| Formula | Space group | Case | lab value | Functional | net magnetic moment μ [μ_B/atom] |
|---|---|---|---|---|---|
| tetragonal TaTiO4 | I-4m2, tetragonal | ε_[100] = +3%, uniaxial | - | DFT-PBE | 0.1 |
| rhombohedral Eu6Mg5C | R-3c, rhombohedral | - | - | PBE+U | 3.7 |
| trigonal InNiCo | P3m1, trigonal | - | - | DFT-PBE | 0.4 |
| TaCrN2 | Imm2 | on the lattice of TaNbN2 | - | SCAN | 0.3 |
| rhombohedral V2Te3 | R-3, rhombohedral | -2% biaxial strain parallel to (0001) | - | DFT-PBEsol | 0.8 |
| D022 Pt3V | I4/mmm, tetragonal | ε_[110] = -2%, uniaxial | unstrained Pt3V (I4/mmm): saturation moment per atom = 0.025 μB (4.2 K, high-field magnetization to 150 kOe) | DFT-PBE | 0.1 |
| CoPtNi | Imm2 | +2% biaxial strain in the (001) plane | - | DFT-PBEsol | 1.0 |
| hexagonal MnN | P6_3mc, hexagonal | - | - | DFT-PBE | 0.7 |